DFT results

Formula; Symmetry; System; Theory; Remark; Result; observed
rhombohedral ordered Sc₀.₆In₀.₄N; R3̄m; (0001)-plane biaxial strain: -2.4%; PBEsol; -; "a-axis lattice constant 3.156 Å; lattice constant c 39.43 Å; ρ_calc 6.364 g/cm3; mean NN distance 2.228 Å; minimum first-shell distance around N 2.209 Å; d_max from N to its first coordination shell 2.289 Å"; -
2H-SnS2; P-3m1; +1.2% biaxial strain in the (0001) plane; PBE+D3(BJ); -; "lowest optical-branch frequency at the BZ center (negative for an imaginary mode) 195.4 cm^-1; mean electronic dielectric constant ε_∞ 8.270"; unstrained SnS2 (P-3m1): electronic permittivity = 5.7 (along c)
trigonal AlO₃Y; P3m1; -; SevenNet-0 (machine-learned potential); -; incompressibility 60 GPa; AlO3Y (Pnma): bulk modulus = 192 GPa
AuCuF₂O₄; -; sheet; PBEsol; doubtful; m_h* (harmonic average over directions) 2.496 m_0; -
rhombohedral AlGaO₃; R3c; -; PBE; -; volume 9 A^3/atom; -
rhombohedral ordered Mg₀.₄Zn₀.₆Se₀.₂Te₀.₈; R3m; -; HSE03; -; calculated minimum direct band gap 1.312 eV; -
tetragonal Cd₄Sc; I4/m; -; MACE-MPA-0 (machine-learned potential); -; E_form -0.1 eV/atom; -
monoclinic ordered YSc₀.₅Ga₀.₅N₂; P2/m; -; HSE03; -; calculated minimum direct band gap 1.334 eV; -
monoclinic ordered InSe₀.₂₅S₀.₇₅; Pm; -; PBEsol; -; calculated minimum direct band gap 1.339 eV; -
tetragonal O₇RuSr₃Ti; I4mm; (110)-plane biaxial strain: -1.5%; PBEsol; -; ε_⊥ (normal to the (110) plane) 1.157 %; -
D019 SnTi₃; P6₃/mmc; -; PET-OMAD-S (machine-learned potential); -; volume 17 A^3/atom; -
rhombohedral Cr₄MoN₅; R3̄m; -; PBEsol; -; net magnetic moment μ 1.0 Bohr magnetons per atom; -
monoclinic C₂SiW; Cm; -; r2SCAN; -; near-Fermi-level density of states (DOS, window half-width ≈ 0.4 eV) 0.315 states/eV per atom; -
orthorhombic ordered Al₀.₅Ga₀.₅P₀.₂₅Sb₀.₇₅; Amm2; P = 1 GPa; PBEsol; -; "d_max from P to its first coordination shell 2.471 Å; volume strain ε_V -1.633 %"; -
tetragonal CoFe₉Pd₂; P4/mmm; -; EAM (force field); -; volume 12 A^3/atom; -
monoclinic FeNaO₆Sn₂; C2/c; (001)-plane biaxial strain: +1.6%; r2SCAN; not the ground state; calculated E_gap 1.5 eV; -
orthorhombic ordered In₀.₅Ga₀.₅P₀.₅As₀.₅; Pmm2; -; PBE; -; "a-axis lattice constant 4.111 Å; b-axis length 4.138 Å; lattice constant c 5.886 Å; ρ_calc 4.817 g/cm3; mean NN distance 2.486 Å"; -
cubic CuLuOsY; F4̄3m; -; PBEsol; -; "near-Fermi-level density of states (DOS, window half-width ≈ 0.2 eV) 0.521 states/eV per atom; average Fermi velocity 5.754 10⁵ m/s; shear modulus (VRH average) 50.49 GPa; E_Hill 132.7 GPa; second-order elastic constant C11 171.6 GPa; second-order elastic constant C12 92.21 GPa"; -
rhombohedral ordered Ge₀.₆Si₀.₄; R3m; -; PBEsol; -; volume 22 A^3/atom; -
rhombohedral GaInO₃; R32; ε_biax = -2.25% in the (101̄0) plane, all other strains zero; PBE; -; "lowest optical-branch frequency at the BZ center (negative for an imaginary mode) 131.1 cm^-1; mean electronic dielectric constant ε_∞ 4.690; n_∞ (orientational average) 2.166"; -
PtSO; R3m; -; HSE06; -; calculated minimum direct band gap 2.519 eV; -
rhombohedral GaS₃Y; R3c; P = 0.5 GPa; PBE0@PBE; -; calculated minimum direct band gap 4.339 eV; -
B1 magnesium telluride; -; P = 3 GPa; GW (G0W0@PBE); -; calculated minimum direct band gap 3.308 eV; MgTe (F-43m) at ambient pressure: band gap = 3.6 eV
trigonal PbSe₃Sn₂; P3̄m1; ε_[0001] = -4.5%, uniaxial; SevenNet-l3i5 (machine-learned potential); -; volume 28 A^3/atom; -